{"formula": "Au1 Fe8", "sg": "C2/m", "xc": "PBEsol+DMFT", "maximum PM-phase persistent d-shell moment [Bohr magnetons]": 1.978, "highest instantaneous on-site magnetic moment of the d electrons [Bohr magnetons]": 2.452}
{"formula": "ZrNiSi", "sg": "Imm2", "case": "Hf substituting for Zr (site 1 of 2), 1 in 8", "xc": "GGA-PBEsol", "substitution energy [eV]": 0.1}
{"formula": "Mg2AgGa8", "sg": "P4/mmm", "case": "neutral Ga-on-Mg antisite, 33-atom cell", "xc": "HSE06", "electronic DOS in a window of about ±0.4 eV centered on the Fermi energy [states/eV per atom]": 0.326}
{"formula": "F4 In2 Pb1", "sg": "I4/mmm", "case": "two-dimensional structure, 2-layer-thick film", "xc": "r2SCAN+rVV10", "cleavage energy Ecl [J/m2]": 0.5}
{"formula": "delta-yttrium(II) hydride", "sg": "Fm3̄m", "xc": "r²SCAN", "volume [A^3/atom]": 12, "lab value": "volume 11.71 Å³/atom (diffraction)"}
{"formula": "Ca3 Ge1 In3 Pd2(101̄0)", "sg": "P6̄2m", "case": "slab thickness = 19.7 Å", "xc": "vdW-DF-cx", "remark": "doubtful: it includes the strain energy of another functional's geometry", "E_surf [J/m2]": 1.1}
{"formula": "Ta2SnO6", "sg": "C2/c", "case": "Ga substituting for Sn, 1 in 4", "xc": "DD-r2SCANH", "calculated maximum gap around the Fermi energy [eV]": 2.354, "calculated HOMO-LUMO gap [eV]": 2.354, "total spin magnetic moment of the cell [Bohr magnetons]": 1, "maximum local spin moment [Bohr magnetons]": 0.417}
{"formula": "Co1 Fe2 Ni2 Pt1(1 1 0)", "sg": "P4mm", "case": "slab thickness = 7.3 Å", "xc": "HISS", "magnetic moment [μ_B/atom]": 1.7}
{"formula": "Y5RhAu4", "sg": "P4/mmm", "case": "(110) surface, 7.5 Å film", "xc": "HISS", "work function Φ [eV]": 3.4}
{"formula": "Hf1 Mg1 Pt2 Sb2(1 1 0)", "sg": "I4̄2d", "case": "slab thickness = 8.9 Å", "xc": "GGA-PBEsol", "E_surf [J/m2]": 1.4}
{"formula": "As1 Co2 Te2", "sg": "P6₃/mmc", "xc": "PBEsol+DMFT", "maximum PM-phase persistent d-shell moment [Bohr magnetons]": 0.086, "highest instantaneous on-site magnetic moment of the d electrons [Bohr magnetons]": 1.358, "quasiparticle mass enhancement": 1.243}
{"formula": "Ru4RhNi", "sg": "P3m1", "case": "(11-20) surface, 4.0 Å film", "xc": "r²SCAN", "mean nearest-neighbour distance [Å]": 2.431, "vertical distance between the film's topmost and bottommost nuclei [Å]": 2.496, "separation of the closest pair of atoms [Å]": 2.308}
{"formula": "B2 C2 Mg1(0 0 1)", "sg": "Pnnm", "case": "slab thickness = 9.7 Å", "xc": "GGA-PBEsol", "VBM depth below vacuum [eV]": 5.1}
{"formula": "Ti4Mo2NiRh", "sg": "P4/mmm", "xc": "PET-OMat-S (machine-learned potential)", "mixing enthalpy with respect to Fm3̄m Ti₂MoNi and Fm3̄m Ti₂MoRh [meV per atom]": 3.572}
{"formula": "Ba1 Sb2 Zn2", "sg": "I4/mmm", "case": "point defect S_Sb, 1-in-10 replacement", "xc": "WC", "electronic DOS in a window of about ±0.4 eV centered on the Fermi energy [states/eV per atom]": 0.151}
{"formula": "KLuO2", "sg": "P63/mmc", "xc": "GGA-PBEsol", "lowest zone-center optical phonon frequency (negative if imaginary) [cm^-1]": 41.61, "one-third of the trace of the high-frequency dielectric tensor": 3.752, "zero-frequency electronic refractive index (directional average)": 1.937, "double refraction (ne − no)": -0.158}
{"formula": "NbIr", "sg": "P4/mmm", "case": "Cr substituting for Nb, 1 in 16", "xc": "GGA-PBEsol", "substitution energy [eV]": 0.6}
{"formula": "P1 Sb2 Y3(1 0 0)", "sg": "I4/mmm", "case": "slab thickness = 8.4 Å", "xc": "HSE06", "work function Φ [eV]": 3.8}
{"formula": "Fe3 Ge2 Mn2 N2 V1", "sg": "Fmm2", "xc": "GGA-PBEsol", "remark": "doubtful", "formation energy per atom [eV/atom]": -0.4}
{"formula": "F5 H1 Hf1 K2", "sg": "Amm2", "xc": "GGA-PBEsol", "remark": "doubtful: the cell and its end members may not have kept one structure", "mixing enthalpy with respect to P6̄2m K₂HfH₆ and P6̄2m K₂HfF₆ [meV per atom]": 6.976}
{"formula": "Co1 Cu3 Ni1", "sg": "Cm", "xc": "r²SCAN", "remark": "doubtful: the cell and its end members may not have kept one structure", "mixing enthalpy with respect to I4/m Co₄Ni and I4/m Cu₄Ni [meV per atom]": 82.29}
{"formula": "Au6 Lu1 Y1", "sg": "Pmm2", "xc": "PET-OMat-S (machine-learned potential)", "VRH shear modulus G [GPa]": 30.18, "Hill-averaged Young's modulus [GPa]": 82.69, "maximum zone-centre phonon frequency ω_max of the modelled cell [cm^-1]": 170.0, "mixing enthalpy with respect to Pmmn YAu₃ and Pmmn LuAu₃ [meV per atom]": 2.011, "Hill-averaged Poisson ratio": 0.370, "aggregate compressional wave velocity VP [km/s]": 3.104}
{"formula": "As1 Mg1 Rb1", "sg": "P4/nmm", "xc": "GGA-PBEsol", "volume [A^3/atom]": 28}
{"formula": "L10 AuCu", "sg": "P4/mmm", "case": "(101) surface, 19.9 Å film", "xc": "LDA", "remark": "doubtful: it includes the strain energy of another functional's geometry", "E_surf [J/m2]": 1.4}